| compound | symmetry | case | functional | remark | result | experiment |
|---|---|---|---|---|---|---|
| C2HgTi2 | P4mm | -0.75% uniaxial strain along [110] | PBEsol | - | N(E) within ~0.2 eV of E_F 0.281 states/eV per atom | - |
| ordered Sr0.5Ca0.5CuO2 | P4/mmm | - | PBE | - | volume 13.0 Å^3/atom | - |
| Na2O | Fm-3m | +0.8% biaxial strain in the (110) plane | GW (G₀W₀@LDA) | - | calculated band-gap energy 3.98 eV | - |
| HfN3Zr2 | P-6m2 | - | WC | doubtful: it includes the strain energy of another functional's geometry | formation energy -1.91 eV/atom | - |
| KGdIr2Se6 | P4/mmm | +1.2% biaxial strain in the (001) plane | PBE | - | volume 24.2 Å^3/atom | - |
| NaBiSSe | I41md | -1% biaxial strain in the (110) plane | PBEsol | - | volume 24.1 Å^3/atom | - |
| zinc-blende InP | - | - | LDA | doubtful | ε(0) 15.2 | static permittivity 12.1 (300 K) |
| CCr3P3V2 | P63/mcm | - | PBE | - | formation energy -0.43 eV/atom | - |
| BC8 Si | - | +3% biaxial strain in the (001) plane | EDIP (force field) | - | volume 18.8 Å^3/atom | unstrained Si (Ia-3): volume 18.26 Å³/atom (diffraction) |
| HfVTi2O8 | Cmmm | - | TPSS | - | largest local magnetic moment (spin contribution) 0.047 μ_B | - |
| Se4SnTa | P-3m1 | +3% biaxial strain in the (0001) plane | PBE+D3(BJ) | - | a-axis lattice constant 3.757 Å; c lattice constant 11.91 Å; ρ_calc 7.018 g/cm^3; mean nearest-neighbor separation 2.681 Å; shortest Se nearest-neighbour distance 2.655 Å; distance from Se to its farthest first-shell neighbor 2.708 Å | - |
| ordered VS1.5Se0.5 | - | ultrathin sheet | HSEsol | doubtful: the run may have ended in a false, metastable or unconverged electronic or spin state | largest local magnetic moment (spin contribution) 1.196 μ_B | - |